Computed values

formula  symmetry  system  method  remark  result  experiment
hexagonal Pd-Ag compound Pd$_{2}$Ag$_{7}$  P$\bar{6}$2m  silver-site indium (13-fold site), 1 in 21  SOGGA  -  electronic DOS in a window of about ±0.4 eV centered on the Fermi energy 0.337 states/eV per atom  -
triclinic Au-Cu-Sn compound AuCuSn$_{2}$  P1  neutral native tin interstitial, 24-atom cell  WC  -  electronic DOS in a window of about ±0.4 eV centered on the Fermi energy 0.363 states/eV per atom  -
La6Ge2AsTe3  P-1  neutral La vacancy (next to 2 As, 1 Ge and 3 Te), 36-atom cell  r²SCAN+D3(BJ)  doubtful: the average over energy may be far from the value at the Fermi level itself, and can even change the other way  electronic DOS in a window of about ±0.4 eV centered on the Fermi energy 0.276 states/eV per atom  -
hexagonal zirconium vanadium telluride (Zr$_{6}$VTe$_{2}$)  P$\bar{6}$2m  tellurium-site bromine, 16.7% Br  r²SCAN+SOC  -  electronic DOS in a window of about ±0.4 eV centered on the Fermi energy 0.850 states/eV per atom  -
hexagonal TiPo (11$\bar{2}$0) surface  P6$_{3}$/mmc  9.3 Å film  rev-vdW-DF2  -  electronic DOS in a window of about ±0.4 eV centered on the Fermi energy 1.335 states/eV per atom  -
Rh7Pt5  C2/m  Au substituting for Pt (next to 3 Pt and 9 Rh), 20% Au  PBEsol  -  electronic DOS in a window of about ±0.4 eV centered on the Fermi energy 1.562 states/eV per atom  -
orthorhombic calcium iridium oxide (CaIrO$_{3}$)  Cmcm  oxygen-site sulfur (4-fold site), 1 in 18  LDA  -  electronic DOS in a window of about ±0.4 eV centered on the Fermi energy 0.527 states/eV per atom  -
tetragonal Ba-Ca compound Ba$_{5}$Ca  P4/mmm  -  rev-vdW-DF2  -  electronic DOS in a window of about ±0.4 eV centered on the Fermi energy 1.371 states/eV per atom  -
tetragonal potassium cobalt tin oxide (K$_{2}$CoSnO$_{4}$)  I$\bar{4}$  -  PBEsol  doubtful: two programs disagree under PBEsol  electronic DOS in a window of about ±0.4 eV centered on the Fermi energy 0.216 states/eV per atom  -
tetragonal Y-Ru-Ga compound YRuGa$_{5}$  P4/mmm  ruthenium-site iron, 1 in 4  HSEsol  -  electronic DOS in a window of about ±0.4 eV centered on the Fermi energy 0.289 states/eV per atom  -
orthorhombic NbWS$_{3}$Te  Pmm2  tungsten-site gallium (10-fold site), 1 in 4  HSE06  -  electronic DOS in a window of about ±0.4 eV centered on the Fermi energy 0.216 states/eV per atom  -
Ti4VC2N3  R3m  O substituting for N (site 3 of 3), 1 in 12  HSE06  -  electronic DOS in a window of about ±0.4 eV centered on the Fermi energy 0.287 states/eV per atom  -
Y2FePt3Si4  C222  -  r2SCAN  -  electronic DOS in a window of about ±0.4 eV centered on the Fermi energy 0.377 states/eV per atom  -
Mn6N  C2/m  neutral Mn-on-N antisite, 28-atom cell  r2SCAN  -  electronic DOS in a window of about ±0.4 eV centered on the Fermi energy 1.074 states/eV per atom  -
hexagonal Ti-Ni compound TiNi$_{3}$  P6$_{3}$/mmc  -  LDA  -  electronic DOS in a window of about ±0.4 eV centered on the Fermi energy 0.408 states/eV per atom  -
Ta4Rh3  P6/mmm  -  OFR2  -  electronic DOS in a window of about ±0.4 eV centered on the Fermi energy 0.767 states/eV per atom  -
triclinic Ca-Pt compound Ca$_{5}$Pt$_{2}$  P$\bar{1}$  -  PBEsol  -  electronic DOS in a window of about ±0.4 eV centered on the Fermi energy 0.543 states/eV per atom  -
monoclinic Si$_{7}$C  Cm  carbon-site boron (site 2 of 2), 1 in 4  PBEsol  doubtful: it relaxed to a cell whose proportions differ from the given one's by over 8%  electronic DOS in a window of about ±0.4 eV centered on the Fermi energy 0.108 states/eV per atom  -
1T-PtSe2  P-3m1  In substituting for Pt, 1 in 9  r²SCAN+rVV10  -  electronic DOS in a window of about ±0.4 eV centered on the Fermi energy 0.211 states/eV per atom  -
tetragonal Ti-Al compound TiAl$_{2}$  I4$_{1}$/amd  aluminum-site manganese (next to 8 Al and 4 Ti), 1 in 16  HSE06  -  electronic DOS in a window of about ±0.4 eV centered on the Fermi energy 0.341 states/eV per atom; spin polarisation of the electronic states near the Fermi level -4.17 %; total spin magnetic moment of the cell 3.083 Bohr magnetons; maximum site-projected spin moment 3.816 Bohr magnetons  -
Mo3B2  P4/mbm  Ge substituting for Mo (6-fold site), 8.33% Ge  r2SCAN  -  electronic DOS in a window of about ±0.4 eV centered on the Fermi energy 0.477 states/eV per atom  -
hexagonal magnesium iron germanide (MgFe$_{6}$Ge$_{6}$)  P6/mmm  -  PBEsol  -  electronic DOS in a window of about ±0.4 eV centered on the Fermi energy 0.807 states/eV per atom; spin polarisation of the electronic states near the Fermi level -51.72 %; maximum site-projected spin moment 1.311 Bohr magnetons  ordered moment 1.59 μB (for Fe, powder neutron diffraction)
tetragonal Pt-Sn-Pb compound Pt$_{6}$SnPb  P4/mmm  -  PBEsol  -  electronic DOS in a window of about ±0.4 eV centered on the Fermi energy 0.341 states/eV per atom; formation energy referenced to the Pm$\bar{3}$m phases of Pt$_{3}$Sn and Pt$_{3}$Pb 1.112 meV per atom  -
tetragonal yttrium scandium arsenide (Y$_{2}$ScAs$_{2}$)  P4/mbm  neutral yttrium vacancy, 30-atom cell  HSE06  -  electronic DOS in a window of about ±0.4 eV centered on the Fermi energy 0.464 states/eV per atom  -
A15 Ti$_{3}$Au  -  titanium-site indium, 1 in 24  SOGGA  -  electronic DOS in a window of about ±0.4 eV centered on the Fermi energy 1.130 states/eV per atom  -
pyrochlore Y$_{2}$Ir$_{2}$O$_{7}$  -  -  r²SCAN+SOC  -  electronic DOS in a window of about ±0.4 eV centered on the Fermi energy 0.394 states/eV per atom  -
orthorhombic Ni-Cu-Sn compound NiCuSn$_{2}$  Pmma  nickel-site zinc, 1 in 8  GAM  -  electronic DOS in a window of about ±0.4 eV centered on the Fermi energy 0.455 states/eV per atom  -
hexagonal Y-V-Sn compound YV$_{6}$Sn$_{6}$  P6/mmm  -  LDA  -  electronic DOS in a window of about ±0.4 eV centered on the Fermi energy 0.610 states/eV per atom  -
HfMoCN  P31m  -  HSEsol  -  electronic DOS in a window of about ±0.4 eV centered on the Fermi energy 0.330 states/eV per atom  -
cubic tantalum germanide (TaGe)  P2$_{1}$3  -  HSE06  -  electronic DOS in a window of about ±0.4 eV centered on the Fermi energy 0.262 states/eV per atom  -
monoclinic Pd-Au-Bi compound Pd$_{4}$Au$_{4}$Bi  C2/m  -  r2SCAN  -  electronic DOS in a window of about ±0.4 eV centered on the Fermi energy 0.371 states/eV per atom  -
rhombohedral Nb-Mo-Ag-Al compound Nb$_{3}$Mo$_{3}$AgAl  R3  -  HSE12  -  electronic DOS in a window of about ±0.4 eV centered on the Fermi energy 0.725 states/eV per atom  -